Formula  Symmetry  Case  Theory  Remark  Result  experimental value
AuSbTe3  R3m  -  optB86b-vdW  -  average volume per atom 28.2 A^3/atom  -
Bi2Sb2Se3  R-3m  temperature: 300  scattering in proportion to the density of states in r2SCAN with spin-orbit coupling  -  undoped Seebeck coefficient at 300 K (scattering rate proportional to the DOS) -28 μV/K  -
Sr3Sn2N2  P21/m, monoclinic  -  r²SCAN  -  transport spin polarization (negative if minority spins dominate) 0.0 %; min. plasma freq. over all directions 0.46 eV; highest Drude plasma frequency along any direction 4.25 eV; resistivity scaling figure of merit ρ0 × λ 43.7 10⁻¹⁶ Ω m²; minimum ρλ over the transport axes 15.2 10⁻¹⁶ Ω m²; Fermi velocity vF 5.36 10⁵ m/s  -
Sc2O  I41/amd  -  phonons alone in r2SCAN, at 300 K  -  mean free path of conduction electrons at 300 K with the r2SCAN meta-GGA 5.2 nm  -
PbI2  P21/m, monoclinic  -  r2SCAN+rVV10  -  enthalpy of formation -0.71 eV/atom  PbI2 (P-3m1): formation enthalpy = -175.48 kJ/mol (298 K)
TaNbSe2Cl2  Pmn21, orthorhombic  -  DD-r2SCANH with spin-orbit coupling  -  DD-r2SCANH minimum direct gap minus fundamental gap 0.08 eV  -
Lu4Ni2C4N  Pmm2, orthorhombic  -  r2SCAN+rVV10, for the best-conducting or the mean polarisation  -  energy ħω_pl of the lowest plasma resonance (highest-conductivity or mean polarisation) 17.44 eV  -
RbKWO4  C2/m, monoclinic  -  r2SCAN, of the electrons alone, at long wavelengths  -  n 1.593; birefringence Δn 0.014  -
LaB6  Pm-3m, cubic  -  r2SCAN, quasi-harmonic to first order  -  direction-averaged linear expansion coefficient αL(300 K) computed with the r2SCAN functional 5.2 ppm/K; average linear thermal expansion coefficient from 300 to 1000 K calculated with r2SCAN 7.3 ppm/K; r2SCAN Grüneisen parameter γ at 300 K 1.24  linear thermal expansion coefficient = 6.4 10⁻⁶/K (293 to 1073 K)
LuCuAl  P-62m, hexagonal  -  r²SCAN  -  solar absorptance of a flat surface 40 %; plasmonic figure of merit −ε′/ε″ at 532 nm 0.05; spectral reflectance at 532 nm 53 %; daylight transmittance at a film thickness of 10 nm 25 %  -
cubic perovskite ScRh3B  -  -  r²SCAN  -  ρph(300 K) along the best-conducting direction (r2SCAN) 27.82 micro-ohm cm  -
LiBaI3  Cmcm, orthorhombic  temperature: 300  PET-OMat, anharmonic (SCPH), static frequency at 300 K (on a structure that the potential relaxed and DFT didn't)  -  static frequency of the lowest Γ-point optical phonon at 300 K from SCPH with a machine-learned potential -33 cm^-1  -
BaRhH8  Fm-3m, cubic  -  anisotropic Eliashberg theory in r2SCAN  -  anisotropic Eliashberg Tc (r2SCAN) 52.8 K  -
KNa2Cu3Sb2  R-3m, rhombohedral  -  r²SCAN  -  average volume per atom 23.9 A^3/atom  -
KZrSnF7  Cmcm, orthorhombic  -  r2SCAN+rVV10  -  min. optical phonon freq. -83 cm^-1; highest Γ-point phonon frequency including LO–TO splitting 598 cm^-1  -
RbAuH2  I4/mcm, tetragonal  -  r²SCAN  -  total magnetic moment per atom 0.00 Bohr magnetons per atom  -
Ca6Ti5GeO18  P21, monoclinic  -  r²SCAN  -  D_calc 4.23 g/cm³; formation energy ΔEcp relative to the most competing phases 5 meV per atom; cohesive energy Ec 6.32 eV/atom  -
SeO3  R-3c, rhombohedral  -  r²SCAN  -  average volume per atom 9.5 A^3/atom  SeO3 (P-421c): volume = 15.32 Å³/atom (diffraction)
Ni2VS4  I-42m, tetragonal  -  GGA-PBEsol  -  total magnetic moment per atom 0.00 Bohr magnetons per atom  -
ScTi2N2  Immm, orthorhombic  -  r²SCAN  -  enthalpy of formation -1.70 eV/atom  -
MgPtSn  P-62m, hexagonal  -  r²SCAN  -  mean interband contribution to Im ε between 800 and 2500 nm 42.4; spectrally averaged (700–1350 nm) volume-normalised absorption of a small nanosphere in water 4.1 μm² per μm³; spectrally averaged (400–700 nm) volume-normalised absorption of a small nanosphere in water 20.6 μm² per μm³  -
NaMgPO4  P21/c, monoclinic  -  r²SCAN  -  D_calc 2.44 g/cm³; formation energy ΔEcp relative to the most competing phases 23 meV per atom; cohesive energy Ec 5.19 eV/atom  -
InF3  R-3c, rhombohedral  -  r²SCAN  -  average volume per atom 14.8 A^3/atom  volume = 15.19 Å³/atom (diffraction)
BaBe2Si2  I4/mmm  -  r2SCAN, for the best-conducting or the mean polarisation  above a zero of ε1 at 0.72 eV that is too damped to count  energy ħω_pl of the lowest plasma resonance (highest-conductivity or mean polarisation) 13.27 eV  -
Cd2BiI  R-3m  -  r²SCAN  -  calculated energy band gap 0.00 eV  -
BaNi2Ge  R-3m, rhombohedral  -  r²SCAN  -  D_calc 6.64 g/cm³; formation energy ΔEcp relative to the most competing phases 36 meV per atom; cohesive energy Ec 4.18 eV/atom; electronic density of states at the Fermi level N(EF) 0.71 per eV per atom  -
SrAl2S4  I422, tetragonal  -  HSE  -  calculated energy band gap 4.94 eV  -
B2 CaTl  -  -  GGA-PBEsol  -  D_calc 7.28 g/cm³; electronic density of states at the Fermi level N(EF) 0.48 per eV per atom  -
NdNi4As3  P4/mmm, tetragonal  -  r²SCAN  -  D_calc 8.17 g/cm³; formation energy ΔEcp relative to the most competing phases 56 meV per atom; electronic density of states at the Fermi level N(EF) 0.63 per eV per atom  -
YHSe  P-6m2, hexagonal  -  r2SCAN's bands fitted to HSE06's (with spin-orbit coupling)  -  band-gap energy of the bands employed, from HSE06 with spin-orbit coupling (SOC) 2.27 eV  -
CsVB2O6  Cc, monoclinic  -  r²SCAN  without LO-TO splitting  highest optical phonon frequency at Γ 1444 cm^-1  -
CdP4  P21/c  -  HSE  -  enthalpy of formation -0.13 eV/atom  -